Calculated properties

Measurements on bulk GaN (zincblende, F-43m) find a band gap of 3.3 eV (low temperature). According to HSE06 hybrid DFT, the (110) surface plane of zinc-blende GaN (F-43m, No. 216) (t_film = 8.0 Å) has a calculated electronic band gap of 2.58 eV.

Experiment gives bulk SrTe (Fm-3m) a smallest direct gap of 3.6 eV (optical spectroscopy). At the DFT (PBE) level, the (110) surface plane of B1 SrTe (t_film = 14.0 Å) shows a calculated electronic band gap of 1.50 eV.